Calculated properties

Crystal; Symmetry; System; Theory; Remark; Result; expt.
SrS2; C2/c; fixed SrSe2 cell; DFT (r2SCAN); -; "mean nearest-neighbour distance 2.472 Å; first-shell ⟨d⟩ at the S site 2.128 Å"; -
ordered Mg0.75Zn1.25Ge; P-43m; -; hybrid DFT (HSE06); -; "density of states within about 0.4 eV of the Fermi energy 0.103 states/eV per atom; highest zone-center phonon frequency of the computed cell 272.3 1/cm"; -
Cs2H2SSe; P1; -; rMS-RPBEl; doubtful; volume per atom 38.5 A^3/atom; -
NaAgPtF6; P312; -; optB88-vdW; -; formation energy -1.80 eV per atom; -
Rb2LiAlF6; P-3m1; -3% biaxial strain parallel to (11-20), zero out-of-plane strain; DFT (r2SCAN); -; "E(ε) − E(0) 7.622 meV per atom; mean in-plane stress σ∥ (positive = tensile) -3.044 GPa"; -
half-Heusler TiPtGe; F-43m; -; PET-OMat-S (machine-learned potential); -; "average κL at 300 K 21.45 W/(m K); isotropic average of the lattice thermal conductivity tensor at 300 K in the absence of isotopic disorder 22.16 W/(m K)"; -
Zr2Nb2CN; P2/m; -; DFT-PBEsol; without LO-TO splitting; maximum zone-center phonon frequency (no LO-TO splitting) 649 1/cm; -
HgTl2PbBr4; C2/m; -; SOGGA; -; orientationally averaged effective hole mass (harmonic average) 0.520 mₑ; -
CuAuSn; I4/mmm; +0.5% biaxial strain in the (001) plane; hybrid DFT (HSE06); without LO-TO splitting; maximum zone-center phonon frequency (no LO-TO splitting) 172 1/cm; -
TiAl3N4; Pm-3m; -; PET-OMAD-S (machine-learned potential); -; formation energy -1.40 eV per atom; -
CuPN2; I-42d; +0.8% uniaxial strain along [001]; hybrid DFT (HSE06); -; calculated bandgap energy 3.46 eV; -
LiZnPS4; I-4; -; r2SCAN0; -; calculated smallest direct gap 5.286 eV; -
SrPb3S4; R-3m; -0.5% [1-100] uniaxial strain; DFT (r2SCAN); -; volume per atom 26.9 A^3/atom; -
Cu2ZnSiSeSTe2; Cm; -; DFT-PBEsol; without LO-TO splitting; maximum zone-center phonon frequency (no LO-TO splitting) 414 1/cm; -
LaGaSi; C2/m; -; SG4; -; formation energy -0.69 eV per atom; -
NaAsS2; Pm; -; DFT-PBEsol; -; formation energy -0.58 eV per atom; -
BeS; P42/mnm; +1% [001] uniaxial strain; DFT-PBEsol; -; "E(ε) − E(0) 0.675 meV per atom; stress along the uniaxial loading direction (positive for tension) 1.609 GPa"; -
Na2CuPS4; I-4; -; DFT-PBEsol; -; "lowest zone-centre optic mode frequency (negative when imaginary) 55.37 1/cm; mean electronic dielectric constant ε∞ 5.716; long-wavelength refractive index n∞ averaged over polarisation directions 2.391; birefringence n∥ − n⊥ relative to the optic axis -0.096"; -
BaScAgS2Se; Cmcm; at p = 3 GPa; DFT-PBEsol; without LO-TO splitting; maximum zone-center phonon frequency (no LO-TO splitting) 315 1/cm; -
MgFeO4; Pnc2; -; DFT (r2SCAN); -; net magnetization 0.33 μ_B/atom; -
Sr2Bi2O2Se3; C2/m; -; DFT (LDA); doubtful: it includes the strain energy of another functional's geometry; formation energy -1.63 eV per atom; -
V2Mn; I4/mmm; -; PET-OMat-S (machine-learned potential); -; "elastic stiffness constant C44 79.10 GPa; Poisson's ratio νH in the Hill approximation 0.315; longitudinal acoustic velocity (polycrystalline average) 6.874 km s⁻¹; polycrystalline transverse sound velocity 3.573 km s⁻¹; Debye characteristic temperature from elastic data 515.3 K"; -
Rb2MnGeS4; I-42m; fixed Rb2MnSnS4 cell; PBEsol+DMFT; -; "maximum dynamically screened moment of a d shell in the paramagnetic state 4.817 μB; highest instantaneous on-site magnetic moment of the d electrons 4.836 μB"; -
BaCaO2; Pmma; -; rigid-ion Morse (force field); doubtful: the cell and its end members may not have kept one structure; mixing energy relative to BaO and CaO in the P63/mmc structure 177.7 meV per atom; -
Sc2Ga3AlN6; Cmmm; -; DFT-PBEsol; -; formation energy -0.89 eV per atom; -
Fe6Co4NiPt; C2/m; -; PET-OMat-S (machine-learned potential); -; "isotropic shear modulus μ (Hill approximation) 54.28 GPa; isotropic Young's modulus in the Voigt–Reuss–Hill (VRH) scheme 147.1 GPa; Poisson's ratio νH in the Hill approximation 0.355; longitudinal acoustic velocity (polycrystalline average) 5.041 km s⁻¹; polycrystalline transverse sound velocity 2.387 km s⁻¹; Debye characteristic temperature from elastic data 349.5 K"; -
Li2TlPO4; I-42m; -; r2SCAN+D3(BJ); -; calculated smallest direct gap 3.875 eV; -
EuSi2; P6/mmm; -; PBEsol+U; not the ground state; net magnetization 2.33 μ_B/atom; -
chalcopyrite ZnSiP2; -; -3% [110] uniaxial strain; AM05; -; volume per atom 18.5 A^3/atom; -
ordered In1.5Ga0.5S3; R3; -; DFT-PBEsol; -; orientationally averaged effective hole mass (harmonic average) 0.645 mₑ; -
chalcopyrite AgAlS2; I-42d; +1% uniaxial strain along [001]; DFT-PBEsol; -; volume per atom 20.7 A^3/atom; unstrained AgAlS2 (I-42d): volume 20.80 Å³/atom (diffraction)
RhPt5; Cmmm; +1.5% equibiaxial strain in (010); DFT (r2SCAN); -; lowest zone-centre optic mode frequency (negative when imaginary) 105.0 1/cm; -